1. Rb2NaAgF6 [Fm-3m]: r²SCAN maximum sphere-projected spin moment 0.96 μB
2. Mg3CrRh4 [P4/mmm]: r²SCAN maximum sphere-projected spin moment 2.67 μB
3. CoCr(BO3)2 [R-3]: r²SCAN+U maximum sphere-projected spin moment 2.46 μB
4. calcium copper oxychloride [I4/mmm]: r²SCAN+U maximum sphere-projected spin moment 0.59 μB [measured: ordered moment 0.25 μB (for Cu, neutron diffraction)]
5. Mg14CrAl [Amm2]: r²SCAN maximum sphere-projected spin moment 4.02 μB
6. Ca2AlVO5 [Cm]: r²SCAN+U maximum sphere-projected spin moment 1.45 μB, relative energy of the lowest-lying non-altermagnetic spin structure (lowest altermagnet taken as zero) -13 meV per magnetic atom
7. Cr5Rh6Ga [Immm]: r²SCAN maximum sphere-projected spin moment 2.90 μB
8. ScZr3Sn2 [P-4m2]: r²SCAN maximum sphere-projected spin moment 0.61 μB